DFT results

rhombohedral ordered Li0.5Na0.5TaO3 (R3, no. 146) by DFT-PBE => volume 12 Å³/atom
tetragonal ordered Ba0.5Sr0.5MoO3 (P4/mmm, no. 123), (110)-plane biaxial strain: +1% by DFT-PBEsol => volume 13 Å³/atom
Cd8S7Se (P2/m) by DFT-PBEsol => volume 20 Å³/atom
rhombohedral In2CTe (R3m, no. 160), +1.5% [0001] uniaxial strain by DFT-PBE => volume 26 Å³/atom
orthorhombic Pb3ZrTi2O9 (Cmmm, no. 65) by DFT (LDA) => volume 13 Å³/atom
orthorhombic Ru11Rh (Amm2, no. 38), (010)-plane biaxial strain: -1.2% by PET-OMat-S (machine-learned potential) => volume 14 Å³/atom
trigonal ordered W0.5Mo0.5S0.5Se1.5 (P3m1, no. 156) by GFN1-xTB (tight binding) (remark: doubtful: it relaxed to a cell whose proportions differ from the given one's by over 8%) => volume 19 Å³/atom
BaPbSn2O6 (P4/mmm) by MACE-MPA-0 (machine-learned potential) => volume 14 Å³/atom
tetragonal Al2Cu (I4/mcm, no. 140), pressurized to 9 GPa by DFT-PBEsol => volume 13 Å³/atom; vs expt.: Al2Cu (I4/mcm) at ambient pressure: volume = 14.96 Å³/atom (diffraction)
C15 TiCo2 (Fd-3m, no. 227) by PET-OMat-S (machine-learned potential) => volume 12 Å³/atom; vs expt.: volume = 12.55 Å³/atom (diffraction)
filled skutterudite LaFe4P12, (001)-plane biaxial strain: +2.25% by MACE-MPA-0 (machine-learned potential) => volume 15 Å³/atom; vs expt.: unstrained LaFe4P12 (Im-3): volume = 14.13 Å³/atom (diffraction)
SnHgSe2 (P-6m2) by PBE+D3(BJ) => volume 33 Å³/atom
orthorhombic SnPb3S4 (Cmmm, no. 65), pressurized to 2 GPa by DFT-PBEsol => volume 24 Å³/atom
orthorhombic ZnNi2O4 (Imma, no. 74), -1.5% [100] uniaxial strain by DFT-PBE => volume 10 Å³/atom
tetragonal ordered In0.8Ga0.2P0.2As0.8 (I4mm, no. 107), (001)-plane biaxial strain: +0.75% by DFT-PBE => volume 23 Å³/atom
tetragonal ordered Ba0.5Sr0.5HfO3 (P4/mmm, no. 123) by DFT-PBEsol => volume 14 Å³/atom